DFT (PBEsol) predicts that ordered ZrGe0.5Si0.5S [P-4m2, No. 115] (remark: doubtful) has a Hill shear modulus of 93.88 GPa, a Young's modulus E in the Hill approximation of 229.1 GPa, an elastic modulus C11 of 257.2 GPa, an elastic modulus C12 of 82.82 GPa, an elastic modulus C13 of 75.06 GPa and an elastic modulus C33 of 248.8 GPa.
PBE+D3(BJ) predicts that ordered Cs0.5Rb0.5Cl [P4/mmm, No. 123] has a heat of formation of -2.1 eV atom⁻¹.
DFT (PBEsol) predicts that wurtzite zinc selenide [P63mc, No. 186] ((0001)-plane biaxial strain: +1%) has a lattice constant a of 4.014 angstrom, a length of lattice vector c of 6.490 angstrom, a density ρ of 5.294 g/cm^3, an avg. NN distance r_NN of 2.446 angstrom, a smallest first-neighbour distance of zinc of 2.446 angstrom and a distance from zinc to the furthest atom in its first coordination sphere of 2.451 angstrom. Experiment gives unstrained ZnSe (wurtzite, P63mc) a = 3.996 Å (298 K) and a density of 5.26 g/cm³ (300 K).
DFT (PBE) predicts that sillimanite (Al2SiO5) has a density ρ of 3.132 g/cm^3, an avg. NN distance r_NN of 1.692 angstrom, a lattice constant a of 7.788 angstrom, a lattice constant b of 5.821 angstrom, a length of lattice vector c of 7.580 angstrom and an average first-shell bond length around the Al site of 1.873 angstrom. In the lab, Al2SiO5 (Pnma) shows a density of 3.2 g/cm³ (sillimanite, specific gravity) and a = 7.673, b = 5.768, c = 7.484 Å (single crystal, single-crystal X-ray diffraction, on the paper's own axes).
HSE06@PBE gives thortveitite-type magnesium pyroarsenate a calculated minimum direct band gap of 5.149 eV.
DFT (PBEsol) gives Cd6S2Se3Te [P3m1] a heat of formation of -0.5 eV atom⁻¹.
r²SCAN+rVV10 predicts that LiB (lithium monoboride) [P63/mmc, No. 194] has an average volume per atom of 11 Å³/atom.
r2SCAN meta-GGA gives MgLaLuO4 [I4mm, No. 107] (under 9 GPa) a lattice constant a of 3.744 angstrom, a length of lattice vector c of 11.90 angstrom, a density ρ of 8.007 g/cm^3, an avg. NN distance r_NN of 2.030 angstrom, a smallest first-neighbour distance of oxygen of 1.873 angstrom and a distance from oxygen to the furthest atom in its first coordination sphere of 2.250 angstrom.
DFT (PBE) predicts that GdMnPb [P63/mmc, No. 194] (remark: not the ground state) has an average volume per atom of 24 Å³/atom.
DFT (PBE) predicts that Al3PAsSb [P3m1] has a heat of formation of -0.4 eV atom⁻¹.
DFT (PBE) gives ZrWGa6 [C2/m, No. 12] ((010)-plane biaxial strain: -2%) a lattice constant a of 9.450 angstrom, a lattice constant b of 3.935 angstrom, a length of lattice vector c of 7.528 angstrom, a density ρ of 8.954 g/cm^3, an avg. NN distance r_NN of 2.704 angstrom and a smallest first-neighbour distance of tungsten of 2.673 angstrom.
DFT-LDA predicts that Zn4CBr4 [I4/mmm, No. 139] (remark: doubtful) has a density of electronic states g(E) within roughly 0.2 eV on either side of the Fermi level of 0.065 states/eV per atom.
DFT (PBEsol) predicts that SnSi2O6 [C2/c, No. 15] ((100)-plane biaxial strain: -1%) has a distance from oxygen to the furthest atom in its first coordination sphere of 1.679 angstrom and an ε_⊥ (normal to the (100) plane) of 0.670 %.
DFT (PBEsol) predicts that GaBP2 [R3m, No. 160] has a K_0 of 111 GPa.
DFT (PBEsol) gives Hf2VN3 [P2/m, No. 10] ((001)-plane biaxial strain: -1.2%) a distance from hafnium to the furthest atom in its first coordination sphere of 2.249 angstrom and an ε_⊥ (normal to the (001) plane) of 1.005 %.
DFT (PBE) gives ordered Ga0.4Al0.6Sb0.8As0.2 [R3m, No. 160] a density ρ of 4.513 g/cm^3, an avg. NN distance r_NN of 2.628 angstrom, a lattice constant a of 4.336 angstrom, a length of lattice vector c of 53.03 angstrom and a mean Sb-site bond distance (CN = 4) of 2.675 angstrom.
rev-vdW-DF2 gives BePbSTe [R3m] (-1.2% uniaxial strain along [11-20]) a lattice constant a of 3.438 angstrom, a length of lattice vector c of 27.50 angstrom, a density ρ of 6.739 g/cm^3, an avg. NN distance r_NN of 2.371 angstrom, a smallest first-neighbour distance of lead of 2.820 angstrom and a distance from lead to the furthest atom in its first coordination sphere of 2.820 angstrom.
WC predicts that Zn2SSe [Cm] (remark: doubtful: it includes the strain energy of another functional's geometry) has a heat of formation of -0.8 eV atom⁻¹.
r2SCAN meta-GGA gives RbB2C6 [Amm2] (on the lattice of CsB2C6) a density of electronic states g(E) within roughly 0.2 eV on either side of the Fermi level of 0.218 states/eV per atom.
SevenNet-l3i5 (machine-learned potential) predicts that SbMnO3 [P63/mmc, No. 194] has an elastic modulus C44 of 68.46 GPa.
PET-OMat-S (machine-learned potential) predicts that ordered TiVGe0.5Si0.5 [P4mm, No. 99] (remark: without LO-TO splitting) has an ω_max(Γ) of 379 cm⁻¹.
PET-MAD-S 1.6 (machine-learned potential) gives ordered Si0.5Ge0.25Sn0.25 [P-4m2, No. 115] ((110)-plane biaxial strain: -0.5%) a lowest ω_opt(Γ) (< 0 if imaginary) of 86.27 cm⁻¹.
r2SCAN meta-GGA gives VBiO2F2 [C2/c, No. 15] a total magnetic moment per atom of 0.0 Bohr magnetons per atom.
DFT (PBE) predicts that InGaSb2 [P3m1] (+3% uniaxial strain along [1-100], other dimensions held) has a lowest ω_opt(Γ) (< 0 if imaginary) of 31.86 cm⁻¹.